First-principles data

With MACE-MPA-0 (machine-learned potential), we obtain for Ni3Au [Imm2] a softest optical mode frequency at q = 0 (negative if unstable) of 80.71 cm^-1.
Calculations on Cd₃SnTe₄ [Pm3̄m, cubic] with PBEsol yield an E_form of -0.28 eV atom⁻¹.
Calculations on ilmenite-type magnesium metatitanate with WC (remark: doubtful) yield a directional harmonic mean hole mass ⟨1/m_h*⟩⁻¹ of 2.232 m₀.
With PBE, we obtain for Hf₃Ni [P6₃/mmc, hexagonal] (at 5 GPa) a D(E) averaged from about 0.2 eV below to about 0.2 eV above E_F of 1.053 states/eV per atom.
With optB88-vdW, we obtain for PbGeCl₂I₂ [R3̄m, rhombohedral] a m_e* of 0.61 m₀.
Calculations on Pd₃Nb₂Se₈ [Pbam, orthorhombic] (-1% biaxial strain in the (001) plane) with HSE06@PBE yield a calculated energy band gap of 0.98 eV.
Calculations on MoAl [Cmmm] with PBEsol (remark: without LO-TO splitting) yield a highest Γ-point phonon frequency of 364 cm^-1.
With PBEsol, we obtain for alpha-silicon nitride (-0.5% biaxial strain in the (0001) plane) a calculated energy band gap of 4.61 eV. Experiment gives unstrained Si3N4 (P31c) an optical gap of 5.6 eV (powder, diffuse reflectance edge).
With PBEsol, we obtain for TiO2 [P3221] a cell volume per atom of 19.7 Å³/atom. In experiments on TiO2 (P42/mnm), the volume is 10.41 Å³/atom (diffraction).
Calculations on silicon-XII with PET-OMat-S (machine-learned potential) yield a B_0 of 77 GPa. As measured, it has a bulk modulus of 108 GPa (Si-XII (r8), pressure derivative fixed at 5, compression).
Calculations on hafnium monosilicide [Pnma, orthorhombic] (on the lattice of TiSi) with PBE (remark: without LO-TO splitting) yield a highest Γ-point phonon frequency of 497 cm^-1.
Calculations on CrTaNbC₃ [I4mm, tetragonal] with SevenNet-l3i5 (machine-learned potential) yield a C44 of 100.6 GPa, a polycrystalline Poisson's ratio ν (Hill average) of 0.288, a longitudinal sound velocity v_l (polycrystalline) of 7.366 km/s, a transverse sound velocity v_t of the polycrystalline aggregate of 4.018 km/s and an elastic-constant Debye temperature T_D of 605.5 K.
With PBEsol, we obtain for SrAl₄ [I4/mmm, tetragonal] (+1.6% biaxial strain in the (100) plane) a D(E) averaged from about 0.2 eV below to about 0.2 eV above E_F of 0.282 states/eV per atom, an E_strain of 3.395 meV atom⁻¹ and an average in-plane stress (tensile positive) of 1.583 GPa.
With PBE, we obtain for Co₂Al₁₃Cd [Amm2, orthorhombic] (-1% biaxial strain in the (001) plane) a D(E) averaged from about 0.4 eV below to about 0.4 eV above E_F of 0.400 states/eV per atom, an E_strain of 1.495 meV atom⁻¹ and an average in-plane stress (tensile positive) of -1.520 GPa.
Calculations on Na₃SI [R3, rhombohedral] (on the lattice of Ag3SI) with r2SCAN+D4 yield a m_e* of 0.28 m₀.
With PBEsol, we obtain for wurtzite GaN [P63mc] a cell volume per atom of 11.4 Å³/atom. In experiments on it, the volume is 11.52 Å³/atom (diffraction).
With LDA, we obtain for Na₂CdF₂Cl₂ [P4/mmm, tetragonal] a directional harmonic mean hole mass ⟨1/m_h*⟩⁻¹ of 0.893 m₀.
Calculations on MgCdZn₂S₄ [P3m1, trigonal] with PBE yield a directional harmonic mean hole mass ⟨1/m_h*⟩⁻¹ of 0.527 m₀, a VRH shear modulus G of 23.86 GPa, a Hill-averaged Young's modulus of 63.33 GPa, a C11 of 93.72 GPa and a C12 of 47.17 GPa.
Calculations on monoclinic Nb₆C₅ with PBEsol+SOC yield a D(E) averaged from about 0.4 eV below to about 0.4 eV above E_F of 0.343 states/eV per atom.
Calculations on cubic strontium zirconium oxide (at 1.5 GPa) with rigid-ion Morse (force field) yield a softest optical mode frequency at q = 0 (negative if unstable) of 96.04 cm^-1.
With PBEsol, we obtain for cubic lanthanum aluminum oxide a softest optical mode frequency at q = 0 (negative if unstable) of 150.7 cm^-1.
With LDA, we obtain for GeBiSb₃Te₇ [P3m1, trigonal] a cell volume per atom of 30.3 Å³/atom.
With PBEsol, we obtain for Ni₄MgGa [P6̄m2, hexagonal] (at 10 GPa) a cell volume per atom of 11.1 Å³/atom.
Calculations on GeSiO₄ [C222₁, orthorhombic] with PBE yield a calculated E_g^dir of 4.069 eV.
With MACE-MPA-0 (machine-learned potential), we obtain for InGa3P2Sb2 [Pm] an E_form of -0.19 eV atom⁻¹.
Calculations on SnSiO4 [C2221] with PBE yield a directional harmonic mean hole mass ⟨1/m_h*⟩⁻¹ of 4.045 m₀.
Calculations on α-quartz silicon dioxide [P3₂21, trigonal] (-1.5% biaxial strain in the (0001) plane) with GW (G0W0 from PBE) yield a calculated energy band gap of 8.77 eV. In the lab, unstrained SiO2 (quartz, P3121) shows a band gap of 9.0 eV (approximate).
With rev-vdW-DF2, we obtain for PtGeSb₂Te₅ [P3m1, trigonal] an a-axis lattice constant of 4.161 Å, a lattice parameter c of 16.91 Å, a theoretical density of 7.528 g cm⁻³, a mean distance to the closest neighbouring atom of 2.908 Å, a shortest Pt–X distance (X in the first shell) of 2.771 Å and a longest Pt–neighbour distance in the first coordination sphere of 2.775 Å.
With PBE, we obtain for NiAs-type molybdenum mononitride [P6₃/mmc, hexagonal] a D(E) averaged from about 0.2 eV below to about 0.2 eV above E_F of 0.474 states/eV per atom and an average v_F of 6.973 10⁵ m/s.
Calculations on Mg₄TeSe₃ [P4̄3m, cubic] with PET-OMat-S (machine-learned potential) yield an E_form of -1.14 eV atom⁻¹.
Calculations on SnGeC₁₄ [P4̄m2, tetragonal] (-0.5% biaxial strain in the (001) plane) with PBE yield a calculated energy band gap of 1.62 eV.
Calculations on ZnGa₆SiN₈ [P4̄2m, tetragonal] with PET-OMat-S (machine-learned potential) yield a C44 of 143.7 GPa.